V3Mn6Zn2Cd in No. 65 by AM05 (remark: doubtful) => magnetic moment per atom 0.9 μB/atom
Ni2Ge3O8 in C2/m by SOGGA => magnetic moment per atom 0.3 μB/atom
CoMo in Pm-3m by SCAN (remark: not the ground state) => magnetic moment per atom 1.2 μB/atom
PtNi3O6 in No. 146, +3% biaxial strain in the (0001) plane, other dimensions held by PBEsol => magnetic moment per atom 0.0 μB/atom
RbCrS2 in No. 160 by MS-B86bl => magnetic moment per atom 0.8 μB/atom
FeAu3 in Pmmn by PBEsol => magnetic moment per atom 0.8 μB/atom [experiment: FeAu3 (alloy, Fm-3m): saturation moment per atom = 0.725 μB]
L12 Ni3Mn in Pm-3m by LDA => magnetic moment per atom 1.0 μB/atom [experiment: saturation moment per atom = 1.1 μB (Cu3Au type, 0 K, ordered)]
NaMoCl6 in No. 148, +3% uniaxial strain along [0001] by PBEsol => magnetic moment per atom 0.1 μB/atom
MnPd2In in Fm-3m by TPSS => magnetic moment per atom 1.1 μB/atom
Mo3Co in No. 223 by LDA+SOC (remark: doubtful) => magnetic moment per atom 0.3 μB/atom
FeCoNi2 in P4/mmm, -2% biaxial strain in the (001) plane by HSE06 => magnetic moment per atom 1.6 μB/atom
Mn2RhB2 in Cmmm, +4.5% shear strain between [010] and [001] by PBEsol => magnetic moment per atom 0.8 μB/atom
Mn3Ge in No. 194 by vdW-DF2 => magnetic moment per atom 1.2 μB/atom [experiment: Mn3Ge (D0_22, I4/mmm): saturation moment per atom = 0.23 μB (298 K, composition Mn3.4Ge)]
CoPt3 in No. 12, +1.2% biaxial strain in the (001) plane by HSE06 => magnetic moment per atom 0.9 μB/atom [experiment: unstrained Co0.25Pt0.75 (Pm-3m): saturation moment per atom = 0.7 μB]
Na2NiO2 in P-3m1 by PBEsol+U+SOC => magnetic moment per atom 0.3 μB/atom
La2GaFeO6 in No. 148 by LDA+U (remark: not the ground state) => magnetic moment per atom 0.5 μB/atom